r2SCAN+rVV10 run on tetragonal K2ThCl6 [No. 139], substrate: Si(001) finished: misfit strain for the best simple lattice match to Si(001) = 17.9 %, minimum coincidence cell area A_min on Si(001) (misfit ≤ 2%) = 118 Å²
HSE06 hybrid DFT run on monoclinic NaB2F7 [No. 7] finished: theoretical bandgap = 10.47 eV
DFT (PBE) run on monoclinic Li3Ni2SbO6 [No. 12] finished: volume per atom = 9.7 Å³ per atom [experiment: volume 9.40 Å³/atom (298 K, diffraction)]
r2SCAN+rVV10 run on Tl2AuNbO4 [P4/mmm] finished: formation energy from the elements = -1.62 eV atom⁻¹
r2SCAN+rVV10 run on tetragonal RbB(OH)4 [No. 82] finished: formation energy from the elements = -1.66 eV atom⁻¹
r2SCAN+U with independent particles and r2SCAN+U's gap, at long wavelengths run on orthorhombic FeV2SbO8 [No. 65], gap: own, wavelength: 589, thickness: 500 finished: n(0) (IPA) = 2.59, long-wavelength birefringence in the independent-particle approximation = 0.191
DFT (PBE) run on Cs2Mn3Cl12 [P-4m2] finished: formation energy from the elements = -1.18 eV atom⁻¹
DFT (PBE) run on LaTa4B4 [Immm] finished: volume per atom = 13.8 Å³ per atom
DFT (PBE) run on rhombohedral MnNb2O6 [No. 146] finished: formation energy from the elements = -2.35 eV atom⁻¹
HSE06 hybrid DFT run on MgBeH4 [C2221] finished: formation energy from the elements = -0.13 eV atom⁻¹
HSE06 hybrid DFT run on MgTiOsSn [F-43m] finished: theoretical lowest direct bandgap = 1.20 eV
DFT (PBE) run on orthorhombic YCoH3 [No. 63] finished: volume per atom = 9.3 Å³ per atom